According to DSH, Se4 Sn1 Zn2 (space group #111) has a calculated largest eigenvalue gap in the neighborhood of the Fermi level of 1.634 eV and a calculated highest occupied to lowest unoccupied eigenvalue gap of 1.634 eV. According to PBE0, K3 Ni1 O2 (space group #136) has a calculated largest eigenvalue gap in the neighborhood of the Fermi level of 3.442 eV, a calculated highest occupied to lowest unoccupied eigenvalue gap of 3.442 eV and a maximum local spin moment of 0.933 μB. At the TPSS level, B1 C4 Cu1 N4 (space group #215) shows a calculated largest eigenvalue gap in the neighborhood of the Fermi level of 3.417 eV and a calculated highest occupied to lowest unoccupied eigenvalue gap of 3.417 eV. According to HSE12, Cl on the O site (ClO) (4-fold site) in ordered Ba₀.₅Ca₀.₅RuO₄ (space group #2) (site fraction 1/24) has a calculated largest eigenvalue gap in the neighborhood of the Fermi level of 2.616 eV, a calculated highest occupied to lowest unoccupied eigenvalue gap of 2.616 eV, a net μ_spin per cell of 11 μB and a maximum local spin moment of 0.969 μB. At the HSE06 level, Si substituting for B in GaAl2BP4 (space group P3m1) (1 in 4) (remark: doubtful: the cell isn't fully relaxed) shows a calculated largest eigenvalue gap in the neighborhood of the Fermi level of 0.547 eV and a calculated highest occupied to lowest unoccupied eigenvalue gap of 0.000 eV. At the PBEsol+D3 level, Ge on the In site (GeIn) (site 2 of 2) in ordered In₀.₆Al₀.₄As (space group #119) (site fraction 1/9) shows a calculated largest eigenvalue gap in the neighborhood of the Fermi level of 0.254 eV and a calculated highest occupied to lowest unoccupied eigenvalue gap of 0.000 eV. According to HSE06, a neutral H interstitial in KMnSbCl6 (space group P312) (27-atom cell) has a calculated largest eigenvalue gap in the neighborhood of the Fermi level of 3.472 eV, a calculated highest occupied to lowest unoccupied eigenvalue gap of 3.472 eV, a net μ_spin per cell of 14 μB and a maximum local spin moment of 4.571 μB. At the LDA level, a neutral Al vacancy (VAl) in Al2 O7 Si2 (space group #14) (44-atom supercell) shows a calculated largest eigenvalue gap in the neighborhood of the Fermi level of 4.706 eV and a calculated highest occupied to lowest unoccupied eigenvalue gap of 0.000 eV. According to DD-RSH-CAM, a neutral As vacancy (VAs) in As1 Cs2 Te3 (space group #14) (24-atom supercell) (remark: doubtful) has a calculated largest eigenvalue gap in the neighborhood of the Fermi level of 1.010 eV. At the HSE06 level, Mg substituting for Ti in ramsdellite TiO2 (space group Pnma) (1 in 8) shows a calculated largest eigenvalue gap in the neighborhood of the Fermi level of 2.529 eV, a calculated highest occupied to lowest unoccupied eigenvalue gap of 2.529 eV, a net μ_spin per cell of 2 μB and a maximum local spin moment of 0.556 μB. In the lab, undoped TiO2 (anatase, I41/amd) shows a band gap of 3.2 eV. At the r²SCAN+D3(BJ)-ATM level, ordered W₀.₆Mo₀.₄S₁.₄Se₀.₆ (space group #8) shows a calculated largest eigenvalue gap in the neighborhood of the Fermi level of 1.094 eV and a calculated highest occupied to lowest unoccupied eigenvalue gap of 1.094 eV. According to CAM-B3LYP, Ba on the Rb site (BaRb) in Br6 Rb2 Zr1 (space group #87) (site fraction 1/8) has a calculated largest eigenvalue gap in the neighborhood of the Fermi level of 3.322 eV, a calculated highest occupied to lowest unoccupied eigenvalue gap of 2.895 eV, a net μ_spin per cell of 1 μB and a maximum local spin moment of 0.178 μB. According to r²SCAN0, a neutral O vacancy (site 2 of 6) in CdSnO2 (space group Pm) (24-atom cell) has a calculated largest eigenvalue gap in the neighborhood of the Fermi level of 1.625 eV and a calculated highest occupied to lowest unoccupied eigenvalue gap of 1.625 eV. According to r²SCAN+rVV10, Te on the Sn site (TeSn) in kesterite Cu₂ZnSnSe₄ (site fraction 1/4) has a calculated largest eigenvalue gap in the neighborhood of the Fermi level of 0.232 eV and a calculated highest occupied to lowest unoccupied eigenvalue gap of 0.232 eV. Experimentally, undoped Cu2ZnSnSe4 (tetragonal (kesterite or stannite), I-4) has a band gap of 0.93 eV (300 K, spectroscopic ellipsometry). According to HISS, Fe on the Co site (FeCo) in Co1 F3 Fr1 (space group #194) (site fraction 1/6) (remark: doubtful) has a calculated largest eigenvalue gap in the neighborhood of the Fermi level of 3.510 eV. At the DD-r²SCANH level, In on the Al site (InAl) in Al2 Ga1 P2 Sb1 (space group #119) (site fraction 1/10) shows a calculated largest eigenvalue gap in the neighborhood of the Fermi level of 1.733 eV and a calculated highest occupied to lowest unoccupied eigenvalue gap of 1.733 eV. According to PBEsol, S on the N site (SN) (site 3 of 7) in In1 N7 Sc5 Y1 (space group #8) (site fraction 1/28) has a calculated largest eigenvalue gap in the neighborhood of the Fermi level of 0.511 eV and a calculated highest occupied to lowest unoccupied eigenvalue gap of 0.000 eV. According to r²SCAN+D3(BJ), Sn on the In site (SnIn) in a sheet of In2 Po5 (site fraction 1/10) has a calculated largest eigenvalue gap in the neighborhood of the Fermi level of 0.544 eV and a calculated highest occupied to lowest unoccupied eigenvalue gap of 0.000 eV. According to HSE06, Hg on the Tl site (HgTl) in K1 Se2 Tl1 (space group #140) (site fraction 1/8) has a calculated largest eigenvalue gap in the neighborhood of the Fermi level of 1.864 eV and a calculated highest occupied to lowest unoccupied eigenvalue gap of 0.000 eV. At the DD-r²SCANH level, a neutral Ta vacancy in GaTaO4 (space group Pnc2) (24-atom cell) (remark: doubtful) shows a calculated largest eigenvalue gap in the neighborhood of the Fermi level of 2.422 eV. Experimentally, undoped GaTaO4 (P2/c) has a band gap of 4.61 eV (powder, diffuse reflectance). According to N12-SX, smirnite (Bi₂TeO₅) has a calculated largest eigenvalue gap in the neighborhood of the Fermi level of 3.301 eV and a calculated highest occupied to lowest unoccupied eigenvalue gap of 3.301 eV. Experiment gives Bi2TeO5 (Aem2) a band gap of 3.21 eV. According to HSE06, a neutral Sc-on-Y antisite defect (ScY) (site 3 of 3) in N8 Sc5 Y3 (space group #10) (32-atom supercell) has a calculated largest eigenvalue gap in the neighborhood of the Fermi level of 0.948 eV and a calculated highest occupied to lowest unoccupied eigenvalue gap of 0.948 eV. At the HSE06 level, Al on the Hg site (AlHg) in Ag2 Hg1 I4 (space group #111) (site fraction 1/4) shows a calculated largest eigenvalue gap in the neighborhood of the Fermi level of 1.949 eV and a calculated highest occupied to lowest unoccupied eigenvalue gap of 0.000 eV. When Ag2 Hg1 I4 (I-4) is measured, the band gap is 2.45 eV (nanostructure, diffuse reflectance). According to HSE06, ordered Mg₀.₅Zn₀.₅S (space group #122) has a calculated largest eigenvalue gap in the neighborhood of the Fermi level of 3.941 eV and a calculated highest occupied to lowest unoccupied eigenvalue gap of 3.941 eV. According to GW (G₀W₀@r²SCAN), B substituting for N (site 2 of 2) in AgC4N3 (space group Ima2) (16.7% B) (remark: doubtful) has a calculated largest eigenvalue gap in the neighborhood of the Fermi level of 2.853 eV. At the DD-RSH-CAM level, As on the O site (AsO) in spinel Mg₂SiO₄ (site fraction 1/16) (remark: doubtful: the run may have ended in a false, metastable or unconverged electronic or spin state) shows a calculated largest eigenvalue gap in the neighborhood of the Fermi level of 1.517 eV and a calculated highest occupied to lowest unoccupied eigenvalue gap of 0.000 eV. As measured, undoped Mg2SiO4 (Pnma) has an optical gap of 8.4 eV (optical absorption and reflectivity). At the HISS level, Ag3 K1 Na2 P2 (space group #166) shows a calculated largest eigenvalue gap in the neighborhood of the Fermi level of 1.317 eV and a calculated highest occupied to lowest unoccupied eigenvalue gap of 1.317 eV. According to r²SCAN+D3(BJ), Br substituting for O (3-fold site) in orthorhombic CuGeO3 (space group Pmma) (1 in 18) (remark: not the ground state) has a calculated largest eigenvalue gap in the neighborhood of the Fermi level of 0.884 eV and a calculated highest occupied to lowest unoccupied eigenvalue gap of 0.000 eV. When undoped CuGeO3 (Pmma) is measured, the optical gap is 3.5 eV (roughly, at an unstated temperature, from the absorption edge). At the LDA level, Fr1 Sc1 Se2 (space group #194) shows a calculated largest eigenvalue gap in the neighborhood of the Fermi level of 1.192 eV and a calculated highest occupied to lowest unoccupied eigenvalue gap of 1.192 eV. According to N12, Ag on the Zn site (AgZn) in stannite Cu₂ZnSiTe₄ (site fraction 1/4) has a calculated largest eigenvalue gap in the neighborhood of the Fermi level of 0.352 eV and a calculated highest occupied to lowest unoccupied eigenvalue gap of 0.000 eV. When undoped Cu2ZnSiTe4 (tetragonal, I-42m) is measured, the band gap is 1.47 eV. According to DD-RSH-CAM, a neutral As vacancy (VAs) (site 7 of 7) in ordered Ga₀.₃₇₅Al₀.₆₂₅P₀.₁₂₅As₀.₈₇₅ (space group #6) (32-atom supercell) has a calculated largest eigenvalue gap in the neighborhood of the Fermi level of 0.646 eV and a calculated highest occupied to lowest unoccupied eigenvalue gap of 0.000 eV. According to r²SCAN0, a neutral S vacancy (VS) (next to 1 Ca and 5 Pb) in Ca1 Pb4 S5 (space group #87) (30-atom supercell) has a calculated largest eigenvalue gap in the neighborhood of the Fermi level of 1.523 eV and a calculated highest occupied to lowest unoccupied eigenvalue gap of 1.523 eV.